Calculated properties

Q: What does PET-OMat-S (machine-learned potential) give for the barium strontium tin sulfide Ba2Sr2SnS5 in P1, triclinic (P1 configuration, 44% heteroatomic pairs) (remark: doubtful: the cells may differ in a second way, such as a distortion that only some of them made, so their differences needn't come from the stated change)?
A: The energy per atom referenced to the Cm atomic arrangement is -1.829 meV atom⁻¹.

Q: What does DFT-PBEsol give for Ba2Ru2AsPF2 in Imma, orthorhombic?
A: The calculated bandgap is 0.00 eV.

Task: estimate the rVV10 result for C6N6Se3 in P2_1/m, monoclinic.
Answer: mh* (harmonic average over directions) 0.689 m_e

Task: estimate the DFT-r2SCAN result for Ta3N5 in Cmcm.
Answer: volume 12.8 Å^3/atom
In experiments on it, the volume is 12.73 Å³/atom (diffraction).

Task: estimate the DFT-r2SCAN result for MnGe2SeTe2 in Immm (remark: not the ground state).
Answer: crystallographic density Dx 6.013 g/cm3, average nearest-neighbor distance 2.836 Å, lattice parameter a 4.104 Å, unit-cell parameter b 5.871 Å, c 12.25 Å and mean bond length between the Mn site and its 6 nearest neighbours 2.892 Å

Task: estimate the TASK result for the barium aluminum tin oxide BaAl2SnO6 in P4/mmm, tetragonal (at the lattice parameters of BaTi2SnO6).
Answer: D(E) averaged from about 0.2 eV below to about 0.2 eV above EF 0.274 states/eV per atom

Task: estimate the DFT (LDA) result for CsCl-type cesium bromide.
Answer: volume 35.3 Å^3/atom

Task: estimate the DFT-r2SCAN result for intermetallic PuGa2 in P6/mmm, hexagonal (biaxial ε∥ = +1.5%, (11-20) plane).
Answer: calculated bandgap 0.00 eV

Task: estimate the rSCAN result for Cs6OS2 in P-3m1, trigonal (pressure: 0.5 GPa).
Answer: calculated bandgap 2.51 eV

Q: What does DFT-r2SCAN give for BeZnSi2As4 in I-42m, tetragonal?
A: The volume is 20.1 Å^3/atom.

Task: estimate the DFT (LDA) result for silver(II) hexafluoroantimonate in P-1, triclinic (biaxial ε∥ = -1.6%, (001) plane).
Answer: calculated bandgap 0.00 eV

Q: What does PBEsol+DMFT give for the chromium bismuth telluride CrBiTe2 in R-3m, rhombohedral (pressure: 4.5 GPa)?
A: The largest paramagnetic-state d-shell local moment at long times is 2.928 Bohr magnetons and the largest instantaneous d-electron local moment is 3.224 Bohr magnetons.

Q: What does PBEsol+D3(BJ) give for orpiment (arsenic(III) sulfide) in P2_1/c, monoclinic?
A: The calculated bandgap is 1.76 eV.
As measured, As2S3 (P21/c) has a band gap of 2.5 eV (monoclinic).

Task: estimate the BLYP result for IrPtNi3Al5 in P4mm (+2.4% biaxial strain in the (001) plane).
Answer: D(E) averaged from about 0.2 eV below to about 0.2 eV above EF 0.350 states/eV per atom

Task: estimate the DFT-PBEsol result for ordered In0.6Ga0.4P0.8As0.2 in I-4m2, tetragonal.
Answer: electron effective mass 0.05 m_e

Task: estimate the DFT-r2SCAN result for SrBiO3 in P21/c (+3% biaxial strain in the (010) plane).
Answer: median energy of optical transitions 3.933 eV, strain-induced change in total energy 15.22 meV atom⁻¹ and avg. in-plane stress (+ = tension) 5.187 GPa